First-principles data

formula & symmetry & system & theory & remark & result & measured \\
\hline
rhombohedral perovskite potassium niobate & - & +2% biaxial (11-20) strain at constant perpendicular cell length & PBEsol & - & static dielectric constant κ 28 & unstrained KNbO3 (perovskite, Amm2): static permittivity 700 (298 K) \\
InGa7Se6S2 & P3m1 & - & rVV10 & - & min. optical phonon freq. at Γ (imag. as negative) 12.87 1/cm & - \\
TiZr2Zn3 & P4/mmm & - & HSE06 & - & elastic stiffness constant C33 151.1 GPa; elastic stiffness constant C44 87.25 GPa; ν (Hill average) 0.288; polycrystalline P-wave velocity 5.274 km/s; shear sound speed (polycrystalline) 2.879 km/s; θD from elastic constants 368.7 K & - \\
In2PBi & R3m & - & r²SCAN & - & formation energy -0.1 eV per atom & - \\
Pb3S2Se & P4/mmm & - & PBEsol & - & bulk modulus K 57 GPa & - \\
KRbLaSbSe4 & P2/m & - & r²SCAN & doubtful & me* 0.30 m₀ & - \\
Sn3Pb3S2Se4 & C2 & +0.5% biaxial strain in the (010) plane & PET-OMat-S (machine-learned potential) & - & min. optical phonon freq. at Γ (imag. as negative) -33.82 1/cm & - \\
K3GaP2O8 & C2/m & - & r²SCAN & - & mean distance between the K site and its first-shell neighbors 2.771 angstrom & - \\
GaAl3As3Sb & Cm & -1.5% biaxial (100) strain at constant perpendicular cell length & GFN1-xTB (tight binding) & without LO-TO splitting & top zone-centre optical mode 380 1/cm & - \\
Ba2Zn2SiIn & P-6m2 & - & r²SCAN & - & min. optical phonon freq. at Γ (imag. as negative) 51.67 1/cm & - \\
tin diselenide & R-3m & pressurized to 3 GPa & vdW-DF-cx & - & theoretical VBM–CBM gap 0.0 eV & SnSe2 (CdI2 type (C6), P-3m1) at ambient pressure: band gap 1.0 eV (indirect) \\
AgSn2Sb & R-3m & - & PET-OMat-S (machine-learned potential) & - & min. optical phonon freq. at Γ (imag. as negative) 72.27 1/cm & - \\
Sr2SnPbSi & Pm & +2.4% biaxial strain in the (010) plane, other dimensions held & optB88-vdW & - & DOS within ~0.2 eV of EF 0.524 states/eV per atom; total energy per atom referenced to zero strain 9.268 meV per atom; average in-plane stress (tensile positive) 1.728 GPa & - \\
Cs2MnI5Br & I4mm & - & HSE06 & - & maximum site-projected spin moment 3.934 μB & - \\
MgZn2O3 & Immm & - & r²SCAN0 & - & theoretical smallest valence-to-conduction band gap at the same k-point 5.436 eV & MgZn2O3 (alloy, P63mc): band gap 3.99 eV (film, optical transmission) \\
PtPdSe4 & P2_1/c & under biaxial strain of +1.5% in the (001) plane & r²SCAN+rVV10 & - & a 5.820 angstrom; lattice parameter b 5.963 angstrom; unit-cell parameter c 7.823 angstrom; density ρ 7.553 g/cm3; average nearest-neighbour interatomic distance 2.428 angstrom; min. Pd–1NN distance 2.464 angstrom & - \\
VFeRhPt & Pmmm & ε_[001] = -0.5%, uniaxial & r²SCAN & doubtful & total magnetic moment per atom 0.4 μB per atom & - \\
NaBaSeF & P4/nmm & - & optB88-vdW & - & cell volume per atom 24 Å³/atom & - \\
Ta2CO & P3m1 & - & PBEsol & - & formation energy -0.8 eV per atom & - \\
Ti2VC2Si & P3m1 & - & PBEsol & - & min. optical phonon freq. at Γ (imag. as negative) 97.08 1/cm; ρab (phonon-limited, 300 K) 15.17 micro-ohm cm; 300 K lattice-scattering resistivity along c 34.96 micro-ohm cm; λ 0.235; electronic mean free path at T = 300 K 10.77 nm & - \\
MgCdInBi & Pmmm & - & r²SCAN & - & DOS within ~0.2 eV of EF 0.361 states/eV per atom; mean Fermi speed 10.40 10⁵ m/s & - \\
copper aluminum disulfide & P6_3/mmc & ε_[11-20] = +1.2%, uniaxial & vdW-DF-C09 & - & total energy per atom referenced to zero strain 0.830 meV per atom; axial stress under uniaxial loading (tensile positive) 1.196 GPa & - \\
Zn4SeS2Te & Cm & ε_[100] = +3.6%, uniaxial & Stillinger-Weber (force field) & - & cell volume per atom 23 Å³/atom & - \\
Fe4TiSi3 & P4/mmm & - & r²SCAN & without LO-TO splitting & top zone-centre optical mode 495 1/cm & - \\